Simulation summary

monoclinic CsHF (space group C2/m), +1.5% uniaxial strain along [100]
functional: DFT (PBEsol)
remark: without LO-TO splitting
top zone-centre optical mode: 4002 cm⁻¹

HgSn2ZnS4 (space group C2/m)
functional: DFT (r2SCAN)
theoretical VBM–CBM gap: 0.70 eV

tetragonal Cu2PtTi (space group P4/mmm), on the lattice of HfPtCu2
functional: hybrid DFT (HSE06)
theoretical VBM–CBM gap: 0.00 eV

L12 CdPt3
functional: HISS+SOC
minimum optical phonon frequency ω_min at the Γ point (imaginary modes negative): 119.7 cm⁻¹

ZrCuSiAs-type ZnLaAsO
functional: r²SCAN+rVV10
theoretical VBM–CBM gap: 0.84 eV
measured: band gap 1.5 eV (tetragonal ZrCuSiAs-type, quoted from earlier work)

orthorhombic AlTlSrTeSe3 (space group Aem2)
functional: PET-OMAD-S (machine-learned potential)
remark: without LO-TO splitting
top zone-centre optical mode: 351 cm⁻¹

Sr4CdHgAs4 (space group Cm)
functional: PET-OMat-S (machine-learned potential)
volume per atom: 29.6 Å³ per atom

m-hafnium oxide
functional: DFT (PBEsol)
volume per atom: 11.4 Å³ per atom
measured: volume 11.53 Å³/atom (diffraction)

trigonal Sc3YC2Se2 (space group P3m1), on the lattice of YSc3C2S2
functional: SCAN+rVV10
near-Fermi-level density of states (DOS, window half-width ≈ 0.2 eV): 0.064 states/eV per atom

TlHgInCl6 (space group P312)
functional: hybrid DFT (HSE06)
theoretical min. direct gap: 4.101 eV

CaMgS2 (space group R-3m)
functional: DFT (r2SCAN)
minimum optical phonon frequency ω_min at the Γ point (imaginary modes negative): 172.8 cm⁻¹
average lattice thermal conductivity at room temperature: 9.607 W/m-K
basal-plane (⊥ c) lattice thermal conductivity at room temperature: 9.014 W/m-K
κL along the c axis at room temperature: 10.79 W/m-K
average κL at room temperature (isotopically pure): 10.01 W/m-K

orthorhombic tungsten dichloride dioxide (space group Pmc21), -1% biaxial strain in the (100) plane
functional: rVV10
strain-induced change in total energy: 2.243 meV/atom
average in-plane stress (σxx + σyy)/2 (tensile > 0): -1.569 GPa

monoclinic Sr4Te2Br3Cl (space group Cm)
functional: HSE06+D3(BJ)
transverse elastic wave velocity in the polycrystal: 1.793 km s⁻¹
Debye temperature derived from elastic moduli: 186.2 K

cubic perovskite YbCsCl3, +2.4% uniaxial strain along [110]
functional: hybrid DFT (HSE06)
theoretical VBM–CBM gap: 3.12 eV

gamma′-trinickel aluminide, +3.6% biaxial strain in the (110) plane, other dimensions held
functional: SevenNet-l3i5 (machine-learned potential)
strain-induced change in total energy: 36.11 meV/atom
average in-plane stress (σxx + σyy)/2 (tensile > 0): 12.99 GPa

rhombohedral AuPt (space group R-3m)
functional: MS2
formation energy per atom: 0.03 eV per atom

orthorhombic nickel germanide (space group Pnma)
functional: MACE-MPA-0 (machine-learned potential)
volume per atom: 13.7 Å³ per atom
measured: volume 13.40 Å³/atom (diffraction)

orthorhombic In2GaZnAu4Sr2 (space group C222)
functional: DFT (PBEsol)
Debye temperature derived from elastic moduli: 139.0 K

tetragonal CdFr2H4 (space group I4/mmm), +5.4% shear strain between [001] and [110]
functional: HLE17
theoretical min. direct gap: 3.292 eV

orthorhombic ZnSn3O4 (space group Amm2)
functional: rVV10
remark: without LO-TO splitting
top zone-centre optical mode: 482 cm⁻¹

tetragonal Al3NiPtRu (space group P4mm)
functional: DFT (PBEsol)
volume per atom: 13.1 Å³ per atom

MgHgO2 (space group C2/c)
functional: DFT (PBEsol)
transverse elastic wave velocity in the polycrystal: 2.213 km s⁻¹
Debye temperature derived from elastic moduli: 313.8 K

orthorhombic TlRbGeCl5Br (space group Imm2)
functional: hybrid DFT (HSE06)
formation energy per atom: -1.21 eV per atom

CdHgSe2 (space group P3m1)
functional: DFT (PBEsol)
theoretical VBM–CBM gap: 0.00 eV